optB88-vdW, Reuss's bound, as under hydrostatic pressure run on trippkeite (copper(II) metaarsenite) finished: compression modulus = 31 GPa
optB86b-vdW run on calcium fluoride [Fm-3m, cubic] finished: compression modulus = 85 GPa; vs experimental value: bulk modulus 86 GPa (from single-crystal elastic constants)
r2SCAN+rVV10 run on strontium nitrate [Pa-3, cubic] finished: compression modulus = 41 GPa; vs experimental value: bulk modulus 33.7 GPa (at 293 K)
RPA run on beta-Ga2O3 [C2/m], on the r2SCAN structure finished: compression modulus = 191 GPa; vs experimental value: bulk modulus 182.6 GPa (single crystal, resonant ultrasound spectroscopy)
r2SCANh run on hcp rhenium [P63/mmc, hexagonal] finished: compression modulus = 401 GPa; vs experimental value: bulk modulus 372 GPa (300 K)
r2SCAN run on niobium iron antimonide [F-43m, cubic] finished: compression modulus = 179 GPa
rVV10 run on CsCl-type cesium iodide [Pm-3m, cubic] finished: compression modulus = 15 GPa; vs experimental value: bulk modulus 12.9 GPa (CsCl structure, 298 K, from single-crystal elastic constants)
AM05 run on aluminum antimonide finished: compression modulus = 53 GPa; vs experimental value: bulk modulus 56 GPa
AM05, under hydrostatic pressure run on wolframite-type magnesium tungstate [P2/c, monoclinic] finished: compression modulus = 136 GPa; vs experimental value: bulk modulus 160 GPa (wolframite, powder, high-pressure x-ray diffraction)
vdW-DF-cx run on calcite calcium carbonate finished: compression modulus = 79 GPa; vs experimental value: bulk modulus 76.8 GPa (calcite, isotropic polycrystal average)
AM05, Reuss's bound, as under hydrostatic pressure run on tetragonal CsPb2Br5 finished: compression modulus = 10 GPa; vs experimental value: bulk modulus 11.5 GPa (tetragonal layered, high-pressure diffraction)
AM05 run on pyrite-type platinum diantimonide [Pa-3, cubic] finished: compression modulus = 120 GPa
HSEsol run on rock-salt silver bromide [Fm-3m, cubic] finished: compression modulus = 49 GPa; vs experimental value: bulk modulus 40.5 GPa
PBE0 run on monoclinic ZrO2 [P21/c] finished: compression modulus = 207 GPa; vs experimental value: bulk modulus 210 GPa (ZrO2 type, 7-coordinated)
BEEF-vdW run on AlB2-type chromium diboride [P6/mmm, hexagonal] finished: compression modulus = 247 GPa; vs experimental value: bulk modulus 228 GPa
PBEsol run on chalcopyrite AGSe [I-42d, tetragonal] finished: compression modulus = 60 GPa; vs experimental value: bulk modulus 54.8 GPa (chalcopyrite)
HSE06 run on Co2SiO4 [Pnma] finished: compression modulus = 146 GPa; vs experimental value: bulk modulus 148 GPa
vdW-DF3-opt2 run on parascandolaite (potassium magnesium fluoride) finished: compression modulus = 73 GPa; vs experimental value: bulk modulus 75.1 GPa (adiabatic)
optB88-vdW run on cerium hexaboride [Pm-3m, cubic] finished: compression modulus = 169 GPa; vs experimental value: bulk modulus 166 GPa (simple cubic hexaboride, 300 K, x-ray diffraction under pressure)
AFQMC, under hydrostatic pressure run on dolomite calcium magnesium carbonate [R-3, rhombohedral], geometry optimized with r2SCAN (remark: in a supercell of 10 atoms, carried to the infinite crystal by the RPA) finished: compression modulus = 96 GPa; vs experimental value: bulk modulus 94.8 GPa (Voigt-Reuss-Hill average of ultrasonic constants)
BLYP run on portlandite (slaked lime) finished: compression modulus = 21 GPa; vs experimental value: bulk modulus 39.6 GPa (trigonal portlandite (brucite group), single crystal, Brillouin spectroscopy)
rev-vdW-DF2 run on NbN [Fm-3m] finished: compression modulus = 320 GPa; vs experimental value: bulk modulus 348 GPa
BLYP run on wurtzite AlN [P63mc] finished: compression modulus = 186 GPa; vs experimental value: bulk modulus 210 GPa (wurtzite, 300 K)
LDA run on hexagonal chromium monohydride [P63/mmc, hexagonal] finished: compression modulus = 287 GPa; vs experimental value: bulk modulus 248 GPa (298 K, DAC XRD compression)